Computed values

According to DFT (LDA), rhombohedral AuAlBr4 [R-3m, rhombohedral] has a density of electronic states g(E) within roughly 0.2 eV on either side of the Fermi level of 0.655 states/eV per atom.

According to DFT-HSE06, orthorhombic ordered Cd0.5Zn0.5Ge2O5 [Amm2, orthorhombic] ((001) biaxial strain, ε = -0.8%) has a calculated lowest direct bandgap of 3.056 eV.

At the DFT-HSE06 level, tetragonal BAlAs2 [P-4m2, tetragonal] shows a calculated lowest direct bandgap of 1.483 eV.

At the DFT-PBE level, cubic Ca3CdF8 [Pm-3m, cubic] shows a static relative permittivity of 9.

At the PBE+U level, monoclinic SrMn2VO6 [C2/m, monoclinic] shows a unit cell dimension a of 22.02 Å, a b of 3.868 Å, a c-axis length of 5.999 Å and a ∠(a, c) of the conventional cell of 104.1 deg.

According to PBE+D3(BJ), hexagonal ReSSe [P-6m2, hexagonal] has a lowest optical-branch frequency at the BZ center (negative for an imaginary mode) of 29.69 1/cm.

According to DFT-PBE, rock-salt ZnO [Fm-3m] (+1.5% biaxial strain in the (001) plane) has an energy difference ΔE with respect to the unstrained lattice of 2.274 meV/atom and a mean in-plane stress σ_∥ (positive = tensile) of 2.423 GPa.

At the DFT-PBEsol level, EuSiN2 [P3m1] shows a magnetic moment of 1.7 μ_B/atom.

At the DFT-r2SCAN level, monoclinic Au9HgSn2 [C2, monoclinic] shows a density of electronic states g(E) within roughly 0.4 eV on either side of the Fermi level of 0.275 states/eV per atom.

At the MACE-MPA-0 (machine-learned potential) level, tetragonal ordered Ba0.5Ca0.5TiO3 [P4mm, tetragonal] ((001) biaxial strain, ε = +2%) shows an energy difference ΔE with respect to the unstrained lattice of 7.073 meV/atom and a mean in-plane stress σ_∥ (positive = tensile) of 4.583 GPa.

At the PBE+D3 level, trigonal GeSSe [P3m1, trigonal] shows a lowest optical-branch frequency at the BZ center (negative for an imaginary mode) of 145.8 1/cm.

According to DFT-HSE06, monoclinic ordered Sn0.5Ge0.25Si0.25O2 [P2/m, monoclinic] (ε_biax = -3% in the (001) plane, all other strains zero) has a calculated lowest direct bandgap of 4.255 eV.

At the PET-OMat-S (machine-learned potential) level, trigonal In6As5Sb [P3m1, trigonal] shows a bulk modulus B of 46 GPa.

At the mBJ level, rhombohedral ordered MgS0.5Se0.5 [R-3m, rhombohedral] (ε_biax = +2.4% in the (11-20) plane, all other strains zero) shows a hole effective mass (harmonic mean over directions) of 0.515 m0.

According to PET-OMat-S (machine-learned potential), tetragonal Ti2NbN3 [I4/mmm, tetragonal] ((001) biaxial strain, ε = +0.75%) has an atomic volume of 10 Å^3/atom.

At the PET-OMat-S (machine-learned potential) level, LiCuO2 [P3m1] (+5.4% shear strain between [11-20] and [0001]) shows an energy difference ΔE with respect to the unstrained lattice of 1.062 meV/atom and a shear stress of 0.597 GPa.

According to DFT (LDA), hexagonal CdSiSe2 [P-6m2, hexagonal] (under uniaxial strain of -3% in the [0001] direction) has an atomic volume of 25 Å^3/atom.

According to DFT-PBEsol, HfSi [Cmcm] (remark: doubtful: it includes the strain energy of another functional's geometry) has an E − E(Cmmm) of 0.69 meV/atom.

According to B3LYP, Ba4Ti3O10 [Cmce] has a calculated E_gap of 3.6 eV.

At the DFT-HSE06 level, a 2D sheet of P2Te2Se shows an E_vac − E_VBM of 4.7 eV.

According to HSE06@PBE, InAlSb2 [P3m1] (+1.8% shear strain between [11-20] and [0001]) has a calculated E_gap of 1.1 eV.

At the DFT-PBEsol level, monoclinic Bi4NO4Br [C2/m, monoclinic] (under uniaxial strain of -4.5% in the [010] direction) shows an atomic volume of 18 Å^3/atom.

At the PBE+D3(BJ) level, rhombohedral SbAlSeTe2 [R3m, rhombohedral] shows a density of 5.980 g/cc, a mean NN distance of 2.812 Å, a unit cell dimension a of 4.008 Å, a c-axis length of 28.92 Å and an average nearest-neighbor distance at the 6-coordinate Al site of 2.737 Å.

According to DFT-PBEsol, tetragonal Gd2MnCoPb2 [P-4m2, tetragonal] has a formation energy per atom of -0.2 eV per atom.

At the optB88-vdW level, monoclinic HfCl4 [P2/c, monoclinic] (-3% axial strain along [001] at fixed cross-section) shows a calculated E_gap of 3.9 eV.

According to DFT-r2SCAN, HfO2 [P42/nmc] (at 12 GPa) has a lowest optical-branch frequency at the BZ center (negative for an imaginary mode) of 119.5 1/cm.

According to DFT-PBE, β-HGaO2 [Pmn21] (at 10 GPa) has a unit cell dimension a of 2.957 Å, a b of 4.275 Å, a c-axis length of 4.875 Å, a density of 5.536 g/cc, a mean NN distance of 1.373 Å and an average nearest-neighbor distance at the 6-coordinate Ga site of 1.995 Å. In the lab, HGaO2 (phase not stated) at ambient pressure shows a density of 5.23 g/cm³ (orthorhombic).

At the DFT-PBE level, SnAl2 [Immm] shows a density of electronic states g(E) within roughly 0.2 eV on either side of the Fermi level of 0.452 states/eV per atom and a mean Fermi velocity ⟨v_F⟩ of 13.90 10⁵ m/s.

At the PET-OMat-S (machine-learned potential) level, tetragonal La2TiFeO6 [P4/mmm, tetragonal] (remark: without LO-TO splitting) shows an ω_max(Γ) of 665 1/cm.

At the DFT-PBE level, Ag3Sb [Pm-3m] shows an atomic volume of 20 Å^3/atom. Experimentally, Ag3Sb (Pmm2) has a volume of 18.69 Å³/atom (diffraction).

At the DFT-r2SCAN level, KMgAs [P4/nmm] shows an atomic volume of 27 Å^3/atom.

At the DFT-HSE06 level, a 2D sheet of ZrSeTe (remark: doubtful) shows an E_vac − E_VBM of 6.0 eV.